Calculated properties

crystal, space group, experimental value, functional, result
MgCu2Zn9, I41/amd, -, r²SCAN, density 6.96 g/cm³; energy above competing phases 56 meV/atom; cohesive energy 1.94 eV/atom; states at Fermi level 0.28 per eV per atom
Cu3Au-type ScPt3, -, "formation enthalpy -380 kJ/mol, or -0.98 eV/atom", r²SCAN, formation energy -1.12 eV per atom
Al2Ti5N3(01-12) surface, "R-3m, No. 166", -, r²SCAN, adsorption energy of F by r2SCAN -2.28 eV
Y12Co6Ag, "Im-3, No. 204", -, r²SCAN, shear modulus 24 GPa; Young's modulus 61 GPa